According to r2SCAN meta-GGA, YbH₄P₂ [I4₁/amd, No. 141] has a mean atomic volume of 16.0 Å³/atom.
At the HSE06 hybrid DFT level, PbTiH₄ [R-3m, No. 166] shows a mean atomic volume of 11.0 Å³/atom.
Measurements on unstrained VPt3 (I4/mmm) find a volume of 14.36 Å³/atom (diffraction). At the DFT (PBEsol) level, D022 VPt₃ [I4/mmm, No. 139] (uniaxially strained by -1% along [001]) shows a mean atomic volume of 14.4 Å³/atom.
According to PET-MAD-S 1.6 (machine-learned potential), HfZrNb₂Ga₂ [P4/mmm, No. 123] has a mean atomic volume of 18.8 Å³/atom.
At the r2SCAN+rVV10 level, CH₈N₄O₄S [P-1, No. 2] (at p = 1.5 GPa) shows a mean atomic volume of 7.9 Å³/atom.
At the DFT (PBEsol) level, ordered Si₀.₅Sn₀.₅ [P6₃mc, No. 186] shows a mean atomic volume of 26.9 Å³/atom.
According to r2SCAN+D3(BJ), VSn₄Se₁₀ [P-3m1, No. 164] has a mean atomic volume of 25.1 Å³/atom.
At the HSE06 hybrid DFT level, Rb₂TiWN₄ [I-4, No. 82] ((001) in-plane biaxial strain of +1%) shows a mean atomic volume of 18.9 Å³/atom.